DFT results

crystal, space group, case, method, remark, highest optical phonon frequency at Γ [cm⁻¹], experiment
Zr3C2N, P63/mcm, -, PET-OMat-S (machine-learned potential), without LO-TO splitting, 638, -
orthorhombic B4P2AsSb, Pmm2, -, MACE-MPA-0 (machine-learned potential), without LO-TO splitting, 553, -
BaZrO2, R3m, -, SevenNet-0 (machine-learned potential), without LO-TO splitting, 561, -
In3PAs2, P3m1, +1% uniaxial strain along [0001], DFT (PBE), without LO-TO splitting, 289, -
ε-iron monosilicide, P2_13, uniaxially strained by +2.4% along [001], DFT (PBE), without LO-TO splitting, 462, "unstrained FeSi (cubic B20, P213): highest zone-centre phonon 436 cm⁻¹ (Raman scattering)"
TiReSi, P-62m, +2% uniaxial strain along [0001], SevenNet-l3i5 (machine-learned potential), without LO-TO splitting, 364, -
trigonal Al4TeSeS2, P3m1, +1.5% equibiaxial strain in (0001), DFT (LDA), without LO-TO splitting, 458, -
1T-SnSe2, P-3m1, -, rev-vdW-DF2, without LO-TO splitting, 229, -
In2GaAlO6, R3, -, MACE-MPA-0 (machine-learned potential), without LO-TO splitting, 631, -
orthorhombic Al4P3Bi, Amm2, -, DFT (r2SCAN), without LO-TO splitting, 432, -
Al2Rh, P4/mmm, -, DFT (r2SCAN), without LO-TO splitting, 362, -
WSTe, R3m, +0.5% biaxial strain in the (0001) plane, PET-OMat-S+D3(BJ) (machine-learned potential), without LO-TO splitting, 396, -
HgS, P63mc, -, DFT (LDA), without LO-TO splitting, 294, HgS (P3121): highest zone-centre phonon 342 cm⁻¹ (Raman and infrared spectroscopy)
HgMg2Se3, P-3m1, on the lattice of PbMg2Se3, DFT (PBE), without LO-TO splitting, 267, -
monoclinic Nb3TaP4, C2, -, DFT (PBEsol), without LO-TO splitting, 413, -
tetragonal PbSnBa2O6, P4/mmm, -, MACE-MPA-0 (machine-learned potential), without LO-TO splitting, 608, -